DFT results

According to r2SCAN, copper beryllium aluminum oxide (CuBeAlO$_3$) (space group #166) has a bulk modulus of 199 GPa.
At the r2SCAN level, Sc2ZnS (space group Cmcm) shows a bulk modulus of 92 GPa.
At the r2SCAN level, GaTeI (space group P21/c) shows a bulk modulus of 12 GPa.
According to PBEsol, TlBi12O20 (space group I23) has a bulk modulus of 60 GPa.
According to PBEsol, cubic stannous tungstate has a bulk modulus of 19 GPa. As measured, it has a bulk modulus of 22.9 GPa (powder, synchrotron XRD in a diamond-anvil cell).
At the r2SCAN level, titanium platinum aluminum antimonide (Ti$_2$Pt$_2$AlSb) (space group #122) shows a bulk modulus of 151 GPa.
At the r2SCAN+rVV10 level, Sb$_7$Te (space group #160) shows a bulk modulus of 37 GPa.
According to r2SCAN+rVV10, SrPbTe2 (space group P4/mmm) has a bulk modulus of 41 GPa.
At the r2SCAN level, rock-salt zinc(II) oxide (space group #225) shows a bulk modulus of 193 GPa. As measured, it has a bulk modulus of 191 GPa (powder, 300 K, X-ray P-V-T Birch-Murnaghan fit).
According to r2SCAN, barium iridium oxide (Ba$_5$IrO$_8$) (space group #2) has a bulk modulus of 73 GPa.
At the PBEsol level, PbSiC$_2$ (space group #156) shows a bulk modulus of 147 GPa.
According to r2SCAN, NdEuON (space group P4/mmm) has a bulk modulus of 128 GPa.
According to r2SCAN+rVV10, MgGe$_4$Te$_2$ (space group #166) has a bulk modulus of 55 GPa.
At the r2SCAN level, silver mercury vanadium oxide (AgHgVO$_4$) (space group #43) shows a bulk modulus of 63 GPa.
At the r2SCAN+rVV10 level, La$_3$CSb (space group #221) shows a bulk modulus of 70 GPa.
At the r2SCAN+rVV10 level, niobium gallium silicide (NbGaSi) (space group #43) shows a bulk modulus of 162 GPa.